First-principles data

formula & space group & functional & result & experiment \\
\hline
HfPo & P6$_3$/mmc, hexagonal & r2SCAN+SOC & cell volume per atom 25.3 Å3/atom & volume 23.95 Å³/atom (diffraction) \\
Ga$_2$Al$_4$P$_5$As & Cm, monoclinic & PBEsol & formation energy from the elements -0.49 eV per atom & - \\
SrCa$_2$Pt$_9$ & R$\bar{3}$m, rhombohedral & WC & D(E) averaged from about 0.4 eV below to about 0.4 eV above E$_F$ 0.575 states/eV per atom & - \\
IrGa & Pnma, orthorhombic & r2SCAN & cell volume per atom 14.8 Å3/atom & IrGa (Pm-3m): volume 13.55 Å³/atom (diffraction) \\